Calculated properties

Ir-In-Al compound Ir3InAl2 (P4/mmm, #123) by HISS => electronic DOS in a window of about ±0.4 eV centered on the Fermi energy 0.184 states/eV per atom
Mo-Ir compound MoIr3 (P63/mmc, #194), (10-10) facet, 9.5 Å film by LDA => work function φ 4.84 eV
luzonite AsCu3S4, substitutional I impurity at the S site, 1 in 16 by PBEsol => electronic DOS in a window of about ±0.4 eV centered on the Fermi energy 0.354 states/eV per atom
Co-Cu-Al compound CoCu2Al4 (R-3m, #166), (11-20) facet, 5.5 Å film by EAM (force field) => E_surf 1.41 J m-2
CaPb2SnS4 (calcium lead tin sulfide) (P2/m, #10) by MACE-MPA-0 (machine-learned potential) => K_0 53 GPa
Hf3Te2 (hafnium telluride) (I4/mmm, #139), substitutional Ta impurity at the Hf site (13-fold site), 1 in 15 by rVV10 => substitutional energy 0.81 eV
CaPt3PdB (P6/mmm) by HISS => electronic DOS in a window of about ±0.4 eV centered on the Fermi energy 0.319 states/eV per atom, G_H 63.24 GPa, VRH Young's modulus 167.8 GPa, C11 263.9 GPa, C12 116.6 GPa, C13 100.5 GPa
Au-Ag-In-Sn compound Au4Ag5InSn2 (P3m1, #156), neutral Ag on the In site, 48-atom cell by r2SCAN => electronic DOS in a window of about ±0.4 eV centered on the Fermi energy 0.304 states/eV per atom
Ba-Pd-Zn compound Ba3Pd4Zn4 (I-43m, #217), (100) facet, 7.9 Å film by r2SCAN => work function φ 3.70 eV
Ag-Cu-Al compound AgCu2Al (Pmmn, #59), (100) facet, 12.9 Å film by PBEsol => electronic DOS in a window of about ±0.2 eV centered on the Fermi energy 0.387 states/eV per atom
ThPdPb (F-43m), Pt substituting for Pd, 1 in 8 by MACE-MPA-0 (machine-learned potential) => substitutional energy -0.48 eV
ClSi15 (Cm, #8), middle pair by HSE06 => computed width of the largest electronic gap close to E_F 0.540 eV, computed energy separation between the highest filled and lowest empty states 0.000 eV
ScCr6Ge6 (P6/mmm), (10-11) surface, 3.8 Å film by LDA (remark: doubtful: it includes the strain energy of another functional's geometry) => E_surf 1.72 J m-2
RbCu2VS4 (rubidium copper vanadium sulfide) (Ama2, #40), substitutional Tl impurity at the Rb site, 1 in 4 by HSE06 => computed width of the largest electronic gap close to E_F 2.145 eV, computed energy separation between the highest filled and lowest empty states 2.145 eV [expt.: undoped RbCu2VS4 (Ama2): band gap 1.45 eV (optical measurement)]
Pb3Sn3Te5Se (C2/m) by PBEsol => E_f -0.35 eV atom⁻¹
Nb-In compound Nb3In (Pm-3n, #223), substitutional Ti impurity at the Nb site, 1 in 24 by PBEsol => substitutional energy -0.25 eV